Calculated properties

1. Ta$_{2}$Ru$_{3}$In [P4/mmm]: GGA-PBEsol average volume per atom 15.7 Å3/atom
2. SrCa$_{2}$TeSe$_{2}$ [Cm]: GGA-PBEsol (remark: doubtful: it relaxed to a cell whose proportions differ from the given one's by over 8%) average volume per atom 28.7 Å3/atom
3. Rh$_{3}$AsP [I2$_{1}$2$_{1}$2$_{1}$], +1.6% isotropic strain within the (100) plane: GGA-PBEsol average volume per atom 14.6 Å3/atom
4. scandium dioxide (ScO$_{2}$) [Immm]: WC average volume per atom 10.8 Å3/atom
5. MgLa$_{2}$GeO$_{6}$ [C2/m]: MACE-MPA-0 (machine-learned potential) average volume per atom 12.1 Å3/atom
6. Co$_{2}$RhNi$_{3}$Cd$_{6}$ [Immm]: r²SCAN average volume per atom 15.3 Å3/atom
7. La2STeH2 [P-3m1]: r²SCAN average volume per atom 20.5 Å3/atom
8. Ba2GaAl [R3m], +1.5% biaxial strain in the (0001) plane: LDA average volume per atom 37.8 Å3/atom
9. ordered Zr$_{0.25}$Ti$_{0.75}$S$_{2}$ [R$\bar{3}$m], under 1.5 GPa: HSE average volume per atom 20.1 Å3/atom
10. Sc$_{2}$ZrZn [P4mm]: vdW-DF3-opt2 average volume per atom 20.9 Å3/atom
11. tricarbon disulfide (C$_{3}$S$_{2}$) [Cmce], under 0.5 GPa: LDA (remark: doubtful: it relaxed to a cell whose proportions differ from the given one's by over 8%) average volume per atom 17.3 Å3/atom
12. Ba$_{2}$AsI [R3m]: MACE-MPA-0 (machine-learned potential) average volume per atom 42.7 Å3/atom
13. ordered KBr$_{0.5}$I$_{0.5}$ [R$\bar{3}$m]: PET-OMAD-S (machine-learned potential) average volume per atom 38.8 Å3/atom
14. Ge4P5N3 [R3]: r²SCAN average volume per atom 14.0 Å3/atom
15. Ta$_{2}$Nb$_{2}$VN$_{5}$ [P$\bar{6}$m2]: r²SCAN average volume per atom 10.4 Å3/atom
16. ordered BeSe$_{0.4}$Te$_{0.6}$ [I$\bar{4}$m2]: PET-OMAD-S (machine-learned potential) average volume per atom 20.0 Å3/atom
17. Mo$_{2}$RuAg [P4mm]: GGA-PBEsol average volume per atom 15.3 Å3/atom
18. ordered Cd$_{0.75}$Zn$_{0.25}$S$_{0.125}$Se$_{0.875}$ [P3m1], +3% isotropic strain within the (0001) plane: BEEF-vdW average volume per atom 29.5 Å3/atom
19. titanium(III) phosphide (TiP) [P$\bar{6}$m2]: HISS average volume per atom 15.4 Å3/atom
20. ordered ScOI$_{0.5}$Br$_{0.5}$ [C2/m]: r2SCAN+D3(BJ) average volume per atom 21.2 Å3/atom
21. Cd$_{3}$Mg$_{3}$S$_{5}$Te [P3m1]: GGA-PBEsol average volume per atom 25.0 Å3/atom
22. HgAlTeBr [P3m1]: GGA-PBEsol average volume per atom 33.3 Å3/atom
23. solid hydrogen peroxide (HO), under 2 GPa: HSE06+D3 average volume per atom 7.2 Å3/atom; vs lab value: HO (P41212) at ambient pressure: volume = 8.24 Å³/atom (diffraction)
24. NiAuCu$_{2}$ [R3m]: HISS average volume per atom 13.7 Å3/atom